DFT results

formula & space group & method & atomic volume [A^3/atom] & experiment \\
\hline
orthorhombic Mg$_{2}$Ir$_{3}$Ge (magnesium iridium germanide) & Cmmm & DFT (r2SCAN) & 14 & - \\
rhombohedral Ag₂IrCl₆ & R3̄ & vdW-DF3-opt2 & 22 & - \\
rhombohedral LiYO$_{2}$ (lithium yttrium oxide) & R$\bar{3}$m & DFT (r2SCAN) & 12 & LiYO2 (P21/c): volume = 12.87 Å³/atom (diffraction) \\
cubic MgZnSi (magnesium zinc silicide) & F$\bar{4}$3m & hybrid DFT (HSE06) & 19 & - \\
monoclinic dithallium tritelluride (Tl$_{2}$Te$_{3}$) & C2/c & r2SCAN+rVV10 & 33 & Tl2Te3 (Cc): volume = 32.91 Å³/atom (diffraction) \\
KClO3 & R3m & hybrid DFT (HSE06) & 17 & KClO3 (P21/m): volume = 17.05 Å³/atom (diffraction) \\
ZrRuGe & P-62m & DFT (r2SCAN) & 17 & - \\
rhombohedral Bi2Se3 & R-3m & r2SCAN+D3 & 29 & volume = 28.38 Å³/atom (diffraction) \\